First-principles data

Q: What does r2SCAN+rVV10 give for ZnCoS2 (space group R3m)?
A: The highest magnetic moment on any atom is 2.27 μ_B and the net magnetization is 0.00 T.

Task: estimate the r2SCAN+rVV10 result for the (11-20) face of GaSi<sub>4</sub>As (space group #186).
Answer: surface energy 1.40 J/m^2

Q: What does r2SCAN give for MoAlGe (space group #43)?
A: The cell volume per atom is 14.9 Å³ per atom.

Q: What does LDA give for TlBi (space group #194)?
A: The density ρ is 11.89 g/cc, the E<sub>hull</sub> (compound itself excluded from the hull) is 49 meV atom⁻¹ and the total DOS at the Fermi energy is 0.47 per eV per atom.

Q: What does r2SCAN with the gap of HSE06, with independent particles give for La3BiS6 (space group Pmn21)?
A: The film extinction coefficient at 248 nm is 1.95 and the refractive index n of the film at 248 nm is 2.58.

Task: estimate the phonons at Γ and the response to a field (r2SCAN+rVV10) result for Mg<sub>11</sub>SnAs<sub>8</sub> (space group #164) (temperature: 900, bands: hse06, carriers: electrons, doping: 19).
Answer: static dielectric constant ε<sub>s</sub> (AMSET input) 28.5 and effective energy of the polar optical phonons 27 meV

Task: estimate the TASK result for CaBeBCN (space group P4/mbm).
Answer: theoretical TASK lowest direct band gap minus fundamental band gap 0.10 eV

Q: What does r2SCAN+rVV10 with independent particles and HSE06's gap, at long wavelengths give for SrTb2S4 (space group Pnma)?
A: The Δn(ω→0) in the IPA is 0.050 and the zero-frequency IPA refractive index n(0) is 2.36.

Task: estimate the Boltzmann equation in r2SCAN+U result for VP2O7 (space group Fdd2).
Answer: κ<sub>C</sub>/(κ<sub>P</sub> + κ<sub>C</sub>) at T = 600 K (r2SCAN+U phonon BTE) 43.42 % and mean fractional linewidth ⟨Γ/ω⟩ at T = 600 K from the r2SCAN+U phonon Boltzmann equation 5.19 %

Task: estimate the r2SCAN result for Ti3Ta4W12Ru4Os4Sn3 (space group Cmmm).
Answer: shear modulus G 138 GPa and tensile modulus 355 GPa

Q: What does r2SCAN+rVV10 give for Au<sub>3</sub>NbTe<sub>4</sub> (space group #42)?
A: The total magnetic moment per atom is 0.00 μB/atom.

Q: What does r2SCAN give for BaAu<sub>2</sub>O<sub>2</sub> (space group #139)?
A: The density ρ is 5.85 g/cc, the E<sub>hull</sub> (compound itself excluded from the hull) is 161 meV atom⁻¹ and the cohesive energy is 4.07 eV per atom.

Q: What does r2SCAN give for PdAl<sub>4</sub> (space group #68)?
A: The total magnetic moment per atom is 0.00 μB/atom.

Q: What does r2SCAN give for Cs<sub>5</sub>GeAs<sub>3</sub> (space group #62) (temperature: 300)?
A: The largest eigenvalue of κ<sub>lat</sub> (r2SCAN, phonon BTE, T = 300 K) is 0.28 W/m-K, the average lattice thermal conductivity κ<sub>L</sub> at 300 K without isotope scattering (Boltzmann transport equation, r2SCAN) is 0.24 W/m-K, the Γ<sub>4ph</sub>/Γ<sub>total</sub> of heat-carrying phonons at 300 K (r2SCAN, BTE) is 16.9 %, the Λ at κ<sub>cum</sub>/κ<sub>L</sub> = 0.5 (r2SCAN phonon BTE, 300 K) is 5.0 nm, the κ<sub>L</sub> along a at 300 K (BTE, r2SCAN) is 0.22 W/m-K and the b-axis κ<sub>l</sub> at T = 300 K obtained by solving the BTE with the r²SCAN functional is 0.28 W/m-K.

Q: What does r2SCAN+U give for SrW<sub>2</sub>O<sub>6</sub> (space group #1)?
A: The formation enthalpy is -2.50 eV per atom.

Task: estimate the linear response in r2SCAN result for Sm-type lithium.
Answer: λ 0.37
Measurements on Li (phase not stated) find an electron–phonon coupling constant of 0.45 (point-contact (transport-like) lambda, free-electron model, point-contact spectroscopy).

Task: estimate the r2SCANh, of the electrons alone, at long wavelengths result for CaZnTi<sub>2</sub>O<sub>6</sub> (space group #105).
Answer: refractive index 2.343 and n<sub>max</sub> − n<sub>min</sub> 0.047

Task: estimate the an optimally tuned hybrid (PBE-based, with a spin-orbit correction) result for LiBSe<sub>2</sub> (space group #122).
Answer: theoretical E<sub>g</sub>^dir − E<sub>g</sub> (optimally tuned hybrid) 0.00 eV

Q: What does r2SCAN+rVV10 give for BiInSe (space group #62)?
A: The formation enthalpy is -0.45 eV per atom.

Task: estimate the r2SCAN+rVV10, for the best-conducting or the mean polarisation result for Na3W2O7 (space group Cmc21).
Answer: lowest plasmon energy ħω_p (highest-conductivity or averaged polarization) 1.80 eV

Q: What does G₀W₀@r2SCAN, with spin-orbit coupling where it matters, averaged at 300 K, over all directions give for BiZn<sub>2</sub>AlTe<sub>2</sub> (space group #156) (start: r²SCAN, carriers: holes)?
A: The ⟨m<sub>h</sub>*⟩ (G₀W₀) is 0.17 m_e.

Q: What does r2SCAN give for Li4LuSc3C2O4 (space group C2/m)?
A: The cell volume per atom is 10.7 Å³ per atom.

Q: What does r2SCAN give for the (081) surface of Ta3W4B2 (space group Cmmm)?
A: The surface energy is 3.47 J/m^2.

Q: What does r2SCAN give for ScMgPdIn (space group #216)?
A: The total magnetic moment per atom is 0.00 μB/atom.

Task: estimate the HSE06 result for molybdenum trioxide (MoO<sub>3</sub>) (space group #19) (remark: without LO-TO splitting).
Answer: highest Γ-point phonon frequency 1025 1/cm
Measurements on MoO3 (Pnma) find a highest zone-centre phonon of 996 cm⁻¹ (298 K, b_u Mo-O stretch, infrared).

Task: estimate the G₀W₀@r2SCAN result for tricopper silicide (Cu<sub>3</sub>Si) (space group #221) (start: r²SCAN).
Answer: excited-electron lifetime at 2 eV from one-shot GW 12.3 fs, mean free path for inelastic scattering of 2 eV electrons at the G0W0 level 12.3 nm, G0W0 quasiparticle lifetime of holes 2 eV below the Fermi level 18.0 fs, hot-hole inelastic mean free path λ<sub>h</sub> at 2 eV from one-shot GW 5.6 nm and mean free path for inelastic scattering of 5 eV electrons at the G0W0 level 3.9 nm

Q: What does r2SCAN give for Hf<sub>2</sub>CoCuSn<sub>2</sub> (space group #122) (temperature: 300)?
A: The c-axis phonon thermal conductivity κ<sub>ph</sub> at T = 300 K (Boltzmann transport equation, r²SCAN meta-GGA) is 12.09 W/m-K.

Task: estimate the r2SCAN result for LuHfN<sub>2</sub> (space group #166).
Answer: density ρ 12.85 g/cc, E<sub>hull</sub> (compound itself excluded from the hull) -9 meV atom⁻¹, cohesive energy 7.10 eV per atom and total DOS at the Fermi energy 0.21 per eV per atom

Q: What does r2SCAN give for the (100) surface of Zn2TeS (space group Pna21)?
A: The surface energy is 0.35 J/m^2.

Q: What does vdW-DF-cx give for bulk Janus 3R-molybdenum sulfide selenide?
A: The cell volume per atom is 18.7 Å³ per atom.

Task: estimate the r2SCAN+rVV10 result for the (100) surface of InGaS2 (space group Pnma).
Answer: IP 6.43 eV

Task: estimate the r2SCAN+rVV10 result for Zn(IO3)2 (space group P21).
Answer: bulk modulus K 44 GPa
In the lab, it shows a bulk modulus of 21.6 GPa (powder, high-pressure X-ray diffraction).